Simulation summary

Formula  Symmetry  System  Theory  Remark  Result  measured
Ti$_{2}$Ag  I4/mmm, no. 139  -  LAK  -  formation energy 0.1 eV per atom  formation enthalpy = -6.901 kJ/mol, or -0.02384 eV/atom (powder, direct synthesis calorimetry)
rocksalt MgO  -  on the r2SCAN structure  r2SCAN with independent particles and r2SCAN's gap, at long wavelengths  -  refractive index 1.72; birefringence 0.000  refractive index = 1.737 (polycrystal, at 587.6 nm, hot-pressed, Irtran 5)
huntite-type GdFe$_{3}$(BO$_{3}$)$_{4}$  -  -  r2SCAN+U  -  lattice constant a 9.578 Å; lattice constant c 7.600 Å  a = 9.52, c = 7.544 Å (297 K, diffraction)
perovskite KMgF3  Pm-3m  -  BLYP  -  volume 14 Å³ per atom  volume = 12.67 Å³/atom (diffraction)
FeTe$_{2}$O$_{5}$Br  P2$_{1}$/c, no. 14  -  RPBE  it relaxed far from the starting structure  lattice constant a 17.313 Å; lattice constant b 6.682 Å; lattice constant c 17.834 Å; cell angle β 111.23 degrees  -
PrB$_{6}$  Pm-3m, no. 221  -  HSE06+D3  -  lattice constant a 4.095 Å  a = 4.13 Å (cubic, X-ray diffraction)
Ta  Im-3m, no. 229  -  r2SCAN0  -  volume 18 Å³ per atom  volume = 18.01 Å³/atom (diffraction)
sulvanite-type Cu$_{3}$NbSe$_{4}$  -  -  optB88-vdW  -  lattice constant a 5.680 Å  a = 5.654 Å (powder)
Cu3Au-type PdAu$_{3}$  -  -  rVV10  -  volume 18 Å³ per atom  -
NaAl$_{11}$O$_{17}$  P6$_{3}$/mmc, no. 194  -  LAK  -  volume 11 Å³ per atom  volume = 10.53 Å³/atom (diffraction)
Cd$_{2}$SiO$_{4}$  Fddd, no. 70  -  vdW-DF3-opt2  -  formation energy -2.0 eV per atom  -
tetragonal GdC$_{2}$  -  -  HSEsol  -  lattice constant a 3.688 Å; lattice constant c 6.218 Å  a = 3.718, c = 6.275 Å (diffraction)
NaCl-type SrO  -  -  vdW-DF3-opt2  -  volume 17 Å³ per atom  volume = 17.19 Å³/atom (298 K, diffraction)
Nb$_{2}$SnC MAX phase  -  -  AM05  -  elastic constant C33 278 GPa; elastic constant C44 110 GPa; elastic constant C66 88.0 GPa  -
L12 Zr$_{3}$Al  -  -  revPBE+D3  -  lattice constant a 4.298 Å  a = 4.381 Å (L1_2)
L12 Ni$_{3}$Si  -  -  r2SCAN+D3  -  bulk modulus 251 GPa  -
BaH$_{2}$  Pnma, no. 62  -  rVV10  -  lattice constant a 6.791 Å; lattice constant b 4.134 Å; lattice constant c 7.853 Å  a = 6.782, b = 4.16, c = 7.843 Å (orthorhombic cotunnite-type, 298 K, Pnma setting, neutron powder diffraction, on the paper's own axes)
alpha-Bi$_{2}$Te$_{3}$  -  -  DFT (r2SCAN)  -  cohesive energy 2.54 eV per atom  cohesive energy = 2.34 eV per atom (heats of formation)
Ni3Sn-type LaAl$_{3}$  -  -  r2SCANh  -  lattice constant a 6.648 Å; lattice constant c 4.672 Å  a = 6.662, c = 4.609 Å (powder, X-ray diffraction)
rutile MgF$_{2}$  -  -  DFT (PBEsol)  -  bulk modulus 98 GPa  bulk modulus = 97.1 GPa (rutile, single crystal, 298 K, isothermal, K' fixed at 5.1, X-ray diffraction compression)
LuSi  Cmcm, no. 63  -  rev-vdW-DF2  -  lattice constant a 4.130 Å; lattice constant b 10.225 Å; lattice constant c 3.743 Å  a = 4.15, c = 3.75 Å (on the paper's own axes)
rhombohedral KIO$_{3}$  -  -  RPBE  it relaxed far from the starting structure  lattice constant a 6.492 Å; lattice constant c 9.147 Å  -
stibnite Sb$_{2}$S$_{3}$  Pnma, no. 62  on the r2SCAN+rVV10 structure  r2SCAN+rVV10 with independent particles and G0W0's gap  at long wavelengths  refractive index 3.34; birefringence 0.542  refractive index = 3.308 (at 1550 nm, crystalline state, ellipsometry), size of the birefringence = 0.37 (stibnite, single crystal, at 431 nm, difference of two measured principal indices)
full-Heusler LiPd$_{2}$Ge  -  -  DFT (r2SCAN)  -  lattice constant a 6.029 Å  a = 6.008 Å (Heusler L21, 300 K, powder XRD)